Compound & Space group & Case & Functional & Remark & Result & experiment \\
\hline
AlB2-type UB2 & - & - & MACE-MPA-0 (a learned potential that was trained on PBE), at its own relaxed structure and not DFT's & - & average volume per atom 10.9 Å³/atom & volume = 11.28 Å³/atom (diffraction) \\
Ba2CoWO6 & Fm-3m & - & r2SCAN+D4 & in its own antiferromagnetic order & magnetic moment per atom 0.00 μB per atom & saturation moment per atom = 0.21 μB (in a saturating field, 1.6 K, pulsed-field magnetization) \\
cubic BaSnO3 & Pm-3m & - & vdW-DF2 & - & v_L 5.87 km/s; shear sound velocity 3.53 km/s; Debye temperature (Θ_D) 467 K & longitudinal speed of sound = 6.373 km/s (polycrystal, 95% dense, ultrasonic pulse-echo), transverse speed of sound = 3814 m/s, or 3.814 km/s (cubic, ceramic, ultrasonic pulse-echo), Debye temperature = 497 K (single crystal, calorimetric, flux-grown, undoped) \\
hexagonal close-packed Tc & - & - & r2SCAN+D4 & - & average volume per atom 14.1 Å³/atom & volume = 14.30 Å³/atom (diffraction) \\
Rb2Zn3Se4O12 & P21/c, monoclinic & - & r2SCAN0 & - & formation energy from the elements -1.34 eV per atom & - \\
rhombohedral NiS & - & - & PBE+U & - & site-resolved spin magnetic moment of Ni 1.47 μB & NiS (NiAs type, P63/mmc): ordered moment = 1.7 μB (for Ni, low-temperature phase, approximate) \\
apatite Ca5P3O12F & - & - & HSE06 & - & single-crystal elastic constant C33 181 GPa; single-crystal elastic constant C44 34.5 GPa; single-crystal elastic constant C66 49.3 GPa & C33 = 180.5 GPa (fluorapatite, sonic velocity), C44 = 43.7 GPa (fluoroapatite, single crystal, fitted to leaky surface wave velocities, line-focus acoustic microscopy), C66 = 50.87 GPa (fluorapatite, single crystal, 298 K, natural Durango crystal, adiabatic, ultrasonic pulse superposition) \\
triclinic WCuO4 & - & - & rev-vdW-DF2 & - & single-crystal elastic constant C33 176 GPa; single-crystal elastic constant C44 70.6 GPa; single-crystal elastic constant C66 70.9 GPa & - \\
V6BaO11 & P63/mmc, hexagonal & - & PBEsol & - & average volume per atom 10.2 Å³/atom & - \\
SnHf2C MAX phase & P63/mmc, hexagonal & - & optB88-vdW & - & formation energy from the elements -0.79 eV per atom & - \\
scheelite-type MoPbO4 & - & - & r2SCAN & - & highest phonon frequency as q → 0 including the nonanalytic term 896 1/cm & - \\
Zn2Ca & Imma, orthorhombic & - & r2SCAN & - & G (polycrystalline average) 27.0 GPa; E (polycrystalline average) 68.6 GPa; polycrystalline Poisson's ratio ν 0.272; single-crystal elastic constant C11 117 GPa; single-crystal elastic constant C12 14.5 GPa; single-crystal elastic constant C13 37.1 GPa & - \\
Nb4Sr5O15 & P-3c1, trigonal & - & r2SCAN & - & static dielectric constant 64.6 & static permittivity = 40 (polycrystal, 93% dense, microwave resonator) \\
Li2SiO3 & Cmc21, orthorhombic & r2SCAN-optimized structure & CAM-B3LYP & - & calculated bandgap 10.49 eV & - \\
body-centered cubic Li & - & - & B3LYP & - & average volume per atom 20.1 Å³/atom & volume = 21.61 Å³/atom (293 K, diffraction) \\
orthorhombic PdS2 & Pbca & - & HSE06+D3 & - & calculated minimum direct band gap 1.71 eV & - \\